Calculated properties

| Crystal | Space group | Theory | Volume [Å³/atom] | experiment |
|---|---|---|---|---|
| Rh3Sn4 | C2/m | SevenNet-l3i5 (machine-learned potential) | 20.4 | - |
| rhombohedral Cs5AuAs2 | R-3m | GGA-PBEsol | 38.2 | - |
| orthorhombic In2BPAs2 | Imm2 | GGA-PBEsol | 21.7 | - |
| orthorhombic copper indium disulfide | Pnma | HSE | 19.6 | CuInS2 (I-42d): volume 21.22 Å³/atom (diffraction) |